{"formula": "β-Sn", "case": "-1.6% equibiaxial strain in (001)", "xc": "GFN1-xTB (tight binding)", "V/N [A^3/atom]": 21.6, "measured": "unstrained Sn (I41/amd): volume 27.06 Å³/atom (298 K, diffraction)"}
{"formula": "HfAu2Sn", "sg": "Fm-3m, no. 225", "xc": "MS2", "V/N [A^3/atom]": 19.3}
{"formula": "AlSb", "sg": "F-43m, no. 216", "case": "under 2 GPa pressure", "xc": "PBEsol", "V/N [A^3/atom]": 28.3, "measured": "AlSb (F-43m) at ambient pressure: volume 28.86 Å³/atom (diffraction)"}
{"formula": "calcite (CaCO3)", "xc": "vdW-DF-C09", "V/N [A^3/atom]": 12.1, "measured": "volume 12.27 Å³/atom (diffraction)"}
{"formula": "cubic GaAs", "xc": "SevenNet-0 (machine-learned potential)", "V/N [A^3/atom]": 23.8, "measured": "volume 22.59 Å³/atom (diffraction)"}
{"formula": "ceria (CeO2)", "sg": "Fm-3m", "case": "+0.75% biaxial strain in the (001) plane", "xc": "WC", "V/N [A^3/atom]": 13.3, "measured": "unstrained CeO2 (Fm-3m): volume 13.19 Å³/atom (295 K, diffraction)"}
{"formula": "PtAl4", "sg": "I4/mmm, no. 139", "xc": "EAM (force field)", "V/N [A^3/atom]": 15.8}
{"formula": "LaGa6", "sg": "Pm-3m", "xc": "LDA", "V/N [A^3/atom]": 27.4}
{"formula": "ordered HgTe0.75S0.25", "sg": "P-43m, no. 215", "xc": "r²SCAN", "V/N [A^3/atom]": 33.1}
{"formula": "zinc-blende GeC", "sg": "F-43m", "xc": "PBE", "V/N [A^3/atom]": 12.3}
{"formula": "Ta2Mo3", "sg": "R-3m, no. 166", "xc": "BLYP", "V/N [A^3/atom]": 17.3}
{"formula": "face-centered cubic Pt", "xc": "PBEsol", "V/N [A^3/atom]": 15.0, "measured": "volume 15.09 Å³/atom (diffraction)"}